Calculated properties

Ga-I, (001) biaxial strain, ε = -3.6% by PBEsol => lattice parameter a 4.336 Å, crystal density 6.230 g/cm3, mean nearest-neighbour distance 2.445 Å, shortest Ga–X distance (X in the first shell) 2.445 Å, strain perpendicular to the (001) plane 3.095 % [experiment: Ga (A11, Cmce): a = 4.52 Å (293 K, on the paper's own axes); unstrained Ga (alpha (A11), Cmce): density = 5.91 g/cm³]
PtCu₅Al₂ (R-3m, #166), external pressure of 4 GPa by PBE => volume 13 Å³ per atom
Cd4SSe2Te (P3m1) by LDA (VWN) => calculated energy gap 0.0 eV
ordered In₀.₅Ga₀.₅N (Cm, #8), uniaxial strain ε = -1% along [010] by HSE06@PBE => calculated minimum vertical band gap 1.323 eV [experiment: In0.5Ga0.5N (alloy, wurtzite, P63mc): band gap = 1.75 eV (film, 295 K, optical absorption)]
PtNiGe2 (Pmc21), -2.4% biaxial strain in the (001) plane by WC => DOS near E_F (about ±0.2 eV) 0.283 states/eV per atom
ScAl3O6 (P-3m1) by GW (G0W0 from PBE) => calculated energy gap 6.3 eV
Y₂SSe₂ (P-6m2, #187), (0001) biaxial strain, ε = +2% by PBEsol => volume 30 Å³ per atom
ordered Ga₀.₅Al₀.₅P (P-4m2, #115) by LDA (VWN) => orientationally averaged effective hole mass (harmonic average) 0.253 mₑ
PbSnO₃ (Amm2, #38), (010) biaxial strain, ε = +1.5% by PBEsol => volume 14 Å³ per atom [experiment: unstrained PbSnO3 (Fd-3m): volume = 15.39 Å³/atom (diffraction)]
BaSrHgAs2 (P3m1), +4.5% uniaxial strain along [1-100], other dimensions held by PBE (remark: doubtful) => DOS near E_F (about ±0.2 eV) 0.131 states/eV per atom
InGa₂Sb₃ (P3m1, #156) by PBE (remark: doubtful) => C44 21.70 GPa, Poisson's ratio (Hill) 0.273, empirically predicted hardness H_V 3.328 GPa, polycrystalline P-wave velocity 3.640 km s⁻¹, v_t (polycrystal) 2.034 km s⁻¹, Debye temperature from elastic wave velocities 211.9 K
InGaAl₂O₆ (R3, #146), uniaxial strain ε = +2% along [0001] by HSE06@PBE => calculated energy gap 4.9 eV
CaSrZr₂O₆ (P4/mmm, #123), external pressure of 15 GPa by PBEsol => volume 13 Å³ per atom
HfNb₄N₅ (Immm, #71), external pressure of 4 GPa by SevenNet-l3i5 (machine-learned potential) => volume 11 Å³ per atom
orthorhombic GeS (Pnma), +1.2% biaxial strain in the (100) plane by HSE06@PBE => calculated energy gap 2.0 eV [experiment: unstrained GeS (Pnma): band gap = 1.8 eV (300 K)]
ordered Ge₀.₁₂₅Si₀.₈₇₅ (P-43m, #215), uniaxial strain ε = -1% along [111] by MACE-MPA-0 (machine-learned potential) (remark: without LO-TO splitting) => maximum zone-center phonon frequency (no LO-TO splitting) 416 cm⁻¹